First-principles data

HSE06 hybrid DFT gives BaCl$_{2}$ [Pnma, #62] (under biaxial strain of -2.25% in the (100) plane, other dimensions fixed) a calculated band gap of 6.12 eV.
DFT (PBEsol) predicts that CaPbHf2O6 [Amm2] (at 5 GPa) has a calculated band gap of 3.07 eV.
GW (G0W0 from PBE) gives SnMg$_{4}$N$_{4}$ [P$\bar{4}$3m, #215] a calculated band gap of 1.10 eV.
PBEsol+D3(BJ) gives HgCd$_{2}$SeTe$_{2}$ [P3m1, #156] (biaxial ε$_{∥}$ = +0.75%, (0001) plane) a calculated band gap of 0.00 eV.
r2SCAN meta-GGA predicts that Ta3Mo5 [Pmmm] (+1.5% biaxial strain in the (010) plane) has a calculated band gap of 0.00 eV.
DFT (PBE) predicts that LiAg$_{2}$Cl$_{2}$Br [P3m1, #156] (biaxial ε$_{∥}$ = +3%, (0001) plane) has a calculated band gap of 1.79 eV.
DFT (PBEsol) gives Sr2GaVO6 [Fm-3m] a calculated band gap of 1.43 eV.
r2SCAN+rVV10 gives Ti3ZrO8 [Pmm2] (on the lattice of Hf3ZrO8) a calculated band gap of 2.15 eV.
r2SCAN+rVV10 gives MgLu2Al [Fm-3m] a calculated band gap of 0.00 eV.
GW (G0W0 from PBE) predicts that CdBaAsF [P4/nmm, #129] has a calculated band gap of 1.57 eV.
WC predicts that Ba2Hf2O5S [Pmmm] has a calculated band gap of 2.13 eV.
DFT (PBEsol) predicts that Ru2Co2PdNi3 [Pmm2] has a calculated band gap of 0.00 eV.
HSE06@PBE gives AlGaInSb$_{3}$ [Imm2, #44] (-1% strain applied along the [001] axis) a calculated band gap of 0.85 eV.
DFT (PBEsol) gives a freestanding sheet of WSSe (under an in-plane biaxial strain of -0.75%) a calculated band gap of 1.78 eV.
PBE0@PBE predicts that Au$_{3}$KS$_{2}$ [C2/m, #12] (+0.75% strain applied along the [001] axis) has a calculated band gap of 2.76 eV.
mBJ predicts that GeSi3 [P2/m] (-0.8% biaxial strain in the (100) plane) has a calculated band gap of 1.05 eV.
r2SCAN meta-GGA predicts that Hf3ZrSe8 [Amm2] (-1.5% biaxial strain in the (001) plane, other dimensions held) has a calculated band gap of 0.40 eV.
rev-vdW-DF2 gives GeZnO$_{2}$ [Pmma, #51] (remark: doubtful: the gap is so narrow that the bands may be crossed or inverted) a calculated band gap of 0.05 eV.
As measured, Bi2Te3 (R-3m) has a band gap of 0.13 eV (tetradymite-type, 300 K). r2SCAN+rVV10 predicts that Bi$_{2}$Te$_{3}$ [R$\bar{3}$m, #166] has a calculated band gap of 0.67 eV.
GW (G0W0 from PBE) gives Zn$_{2}$SSe [P$\bar{4}$m2, #115] (-1.5% strain applied along the [100] axis) a calculated band gap of 2.61 eV.
When unstrained Ta2O5 (phase not stated) is measured, the band gap is 4.2 eV (300 K). HSE06@PBE predicts that Ta2O5 [Pmmn] (+0.75% uniaxial strain along [010]) has a calculated band gap of 4.08 eV.
DFT (PBEsol) predicts that Ba$_{2}$SiMnS$_{6}$ [P$\bar{3}$m1, #164] has a calculated band gap of 0.00 eV.
Experimentally, GeS0.25Se0.75 (alloy, Pnma) has a band gap of 1.27 eV (nanostructure, diffuse reflectance). DFT-LDA gives Ge4SSe3 [P21] a calculated band gap of 0.70 eV.
r2SCAN meta-GGA gives Ru$_{3}$Pd [Pm$\bar{3}$m, #221] a calculated band gap of 0.00 eV.
When GaAgSe2 (I-42d) is measured, the band gap is 1.8 eV (chalcopyrite, 298 K). r2SCAN meta-GGA predicts that chalcopyrite GaAgSe$_{2}$ has a calculated band gap of 0.84 eV.
HSE06@PBE predicts that Al$_{2}$Ga$_{6}$NP$_{7}$ [Pm, #6] has a calculated band gap of 1.45 eV.
In experiments on TiBaO3 (tetragonal, P4mm), the band gap is 3.2 eV (approximate). GW (G0W0 from PBE) predicts that TiBaO$_{3}$ [Amm2, #38] has a calculated band gap of 3.73 eV.
Experiment gives Pb0.5Sr0.5TiO3 (alloy) an optical gap of 3.55 eV (film). DFT (PBEsol) gives Ti$_{2}$SrPbO$_{6}$ [P4/mmm, #123] a calculated band gap of 1.48 eV.
r2SCAN meta-GGA predicts that CsCNS [Pnma, #62] (biaxial ε$_{∥}$ = +1%, (001) plane) has a calculated band gap of 4.63 eV.
Measurements on unstrained PbFCl (P4/nmm) find a band gap of 5.2 eV (single crystal, reflection spectroscopy). HSE06 hybrid DFT gives PbFCl [P6$_{3}$/mmc, #194] (+0.5% strain applied along the [0001] axis) a calculated band gap of 4.57 eV.
As measured, AlGaO3 (alloy, R-3c) has a band gap of 6.45 eV (film, XPS energy-loss onset). DFT-LDA gives AlGaO$_{3}$ [R3c, #161] (+1.5% strain applied along the [0001] axis) a calculated band gap of 3.70 eV.
Measurements on PbTe (Fm-3m) find a band gap of 0.29 eV (powder, diffuse reflectance). PBE0@PBE predicts that rock-salt PbTe has a calculated band gap of 1.57 eV.